Calculated properties

- AlSb (space group F-43m): HSE06 volume 29.3 A^3/atom; vs measured: volume = 28.86 Å³/atom (diffraction)
- Zr₄TiNb₃Ge₄ (space group I4̄2m): PET-MAD-S 1.6 (machine-learned potential) formation energy -0.77 eV atom⁻¹
- GaAl₂N₂As (space group P2₁): N12 electron band mass 0.39 m₀
- Mg₂CuAu₄ (space group I4/mmm): PET-OMat-S (machine-learned potential) compression modulus 94 GPa
- Ti₅Rh (space group P4/mmm): HSE06 density of electronic states g(E) within roughly 0.2 eV on either side of the Fermi level 0.793 states/eV per atom
- Pt₄NiAu (space group P4/mmm): r2SCAN (remark: doubtful) lowest optical phonon frequency at Γ (imaginary shown as negative) 52.99 cm-1
- Pb₄Se₂TeS (space group Cm): PET-OMAD-S (machine-learned potential) volume 28.9 A^3/atom
- TaVPd₁₀ (space group C2/m), at the lattice parameters of HfTaPd₁₀: LDA magnetic moment per atom 0.10 μ_B/atom
- MgHgTe₂ (space group P3m1), at 2 gigapascals: PBEsol volume 32.5 A^3/atom
- Cs2ZrBr6 (space group P-3m1): PBEsol elastic modulus C44 2.86 GPa, maximum zone-centre phonon frequency ω_max of the modelled cell 221.7 cm-1, Poisson's ratio (Hill) 0.292, vL (polycrystal) 2.075 km/s, speed of sound (shear waves, polycrystal) 1.125 km/s, Debye temperature (elastic) 114.7 K
- Zr₃PtRh₂Zn₃ (space group P6̄2m): PBEsol volume 16.6 A^3/atom
- CrAu₂Pd (space group P4/mmm): PBEsol density of electronic states g(E) within roughly 0.4 eV on either side of the Fermi level 0.670 states/eV per atom, spin polarization near EF 80.34 %, maximum spin magnetic moment on a single atom 3.588 μ_B
- Mg₃Sn₃S₂Se₄ (space group P3̄m1): PET-OMAD-S (machine-learned potential) compression modulus 60 GPa
- La6As2Se3S (space group C2): PET-OMat-S (machine-learned potential) volume 28.4 A^3/atom
- bismuth sulfide (Bi₂S₃) (space group P2₁/m), at the lattice parameters of Bi₂Se₃: PBEsol calculated smallest valence-to-conduction band gap at the same k-point 1.233 eV; vs measured: Bi2S3 (Pnma): smallest direct gap = 1.7 eV (electrodeposited film)
- K₂GaCoO₄ (space group Pm): HSE06 theoretical density 3.149 g/cm³, average nearest-neighbor distance 2.044 Å, unit-cell parameter a 5.500 Å, b lattice parameter 4.306 Å, c-axis lattice parameter 12.06 Å, ⟨d⟩ from the Ga site to its 4 NNs 1.879 Å
- Ba₃As₂P₄N₈O₆ (space group P1̄), uniaxially strained by +2.4% along [001], zero transverse strain: PBEsol calculated smallest valence-to-conduction band gap at the same k-point 3.514 eV
- Ca2CdO3 (space group Immm): PBEsol formation energy -2.43 eV atom⁻¹
- LiNbO3-type MgTiO3 (space group R3c), +1% biaxial strain in the (10-10) plane: r2SCAN static relative permittivity 21.7; vs measured: unstrained MgTiO3 (R-3): static permittivity = 17
- NbNiGe (space group P6̄2m): HSE06 (remark: doubtful: it includes the strain energy of another functional's geometry) total-energy difference E − E_P4/nmm 15.99 meV/atom
- Fr₆Se₂IBr (space group P6̄m2), (0001) plane strained biaxially by +1%: PBEsol (remark: without LO-TO splitting) highest optical phonon frequency at Γ 139 cm-1
- Ge₃SnSeTe₃ (space group P4/mmm): r2SCAN formation energy -0.04 eV atom⁻¹
- YCuZnAl (space group R3m): HSE06 calculated energy band gap 0.00 eV
- Ta₂PdSb₃ (space group P4̄m2), at the lattice parameters of Zr₂PdSb₃: r2SCAN lowest optical phonon frequency at Γ (imaginary shown as negative) 65.34 cm-1